{"compound": "tetragonal La₂Rh₄FeBi₃", "space_group": "P4̄m2, #115", "method": "PET-OMat-S (machine-learned potential)", "remark": "not the ground state", "elastic constant C44 [GPa]": 28.19, "Poisson's ratio (Hill average)": 0.383, "longitudinal speed of sound in a polycrystal [km/s]": 3.665, "transverse speed of sound in a polycrystal [km/s]": 1.597, "elastic Debye temperature [K]": 190.6}
{"compound": "trigonal Co₄In₃Sn₂Sb", "space_group": "P3m1, #156", "method": "vdW-DF-C09", "density of states within about 0.2 eV of the Fermi level [states/eV per atom]": 0.893}
{"compound": "tetragonal TaWN", "space_group": "P4/nmm, #129", "method": "MACE-MPA-0 (machine-learned potential)", "lowest optical phonon at the zone centre (negative if imaginary) [cm⁻¹]": 64.40}
{"compound": "tetragonal NbNi₈", "space_group": "I4/mmm, #139", "method": "PBEsol", "formation energy [eV/atom]": -0.14}
{"compound": "monoclinic CuPdSn₂S₆", "space_group": "Cm, #8", "method": "r2SCAN+rVV10", "volume [Å³/atom]": 23.0}
{"compound": "tetragonal Ru₄CuGa₅", "space_group": "P4/mmm, #123", "method": "PET-MAD-S 1.6 (machine-learned potential)", "shear modulus (Hill average) [GPa]": 76.05, "Young's modulus (Hill average) [GPa]": 198.2, "elastic constant C11 [GPa]": 260.1, "elastic constant C12 [GPa]": 124.0, "elastic constant C13 [GPa]": 115.2, "elastic constant C33 [GPa]": 277.7}
{"compound": "RuCo2NiAl2", "space_group": "P3m1", "system": "at 7.5 GPa", "method": "r2SCAN", "lattice constant a [Å]": 4.014, "lattice constant c [Å]": 4.920, "density [g/cm³]": 8.021, "mean distance to the nearest neighbour [Å]": 2.422, "shortest distance from Al to its first shell of neighbours [Å]": 2.443, "longest distance from Al to its first shell of neighbours [Å]": 2.809}
{"compound": "orthorhombic MgGa₂SiAs₄", "space_group": "Fmm2, #42", "method": "HSE06", "calculated band gap [eV]": 1.56}
{"compound": "orthorhombic ordered YSc₀.₅Al₀.₅N₂", "space_group": "Cmmm, #65", "method": "HSE06", "formation energy [eV/atom]": -1.54}
{"compound": "hexagonal BaAgP", "space_group": "P6₃/mmc, #194", "method": "sX-LDA", "calculated band gap [eV]": 0.43}
{"compound": "tetragonal Ba₂HgSe₂F₂", "space_group": "P4̄m2, #115", "method": "r2SCAN", "elastic Debye temperature [K]": 219.8}
{"compound": "SnO2", "space_group": "Pnma", "expt.": "SnO2 (P42/mnm): volume 11.91 Å³/atom (diffraction)", "method": "SevenNet-l3i5 (machine-learned potential)", "volume [Å³/atom]": 12.2}
{"compound": "triclinic GaCl₃ (gallium trichloride)", "space_group": "P1̄, #2", "system": "at 2 GPa", "method": "rev-vdW-DF2", "onset of strong absorption (10 per μm) [eV]": 4.363, "reflectance at 589 nm [%]": 11.82, "refractive index at 589 nm": 2.048, "extinction coefficient at 589 nm": 0.000, "refractive index at 193 nm": 2.611, "extinction coefficient at 193 nm": 0.524}
{"compound": "Rb2CaMgAs2", "space_group": "P-4m2", "method": "HSE06", "volume [Å³/atom]": 31.8}
{"compound": "D03-ordered triiron aluminide", "system": "+1% biaxial strain in the (111) plane", "expt.": "unstrained Fe3Al (Fm-3m): ordered moment 2.18 μB (for Fe)", "method": "HSE06", "density of states within about 0.2 eV of the Fermi level [states/eV per atom]": 0.461, "spin polarisation near the Fermi level [%]": -47.46, "largest spin moment on one atom [μB]": 2.876}
{"compound": "monoclinic BaSr₂Co₃O₆", "space_group": "C2, #5", "method": "MACE-MPA-0 (machine-learned potential)", "volume [Å³/atom]": 16.1}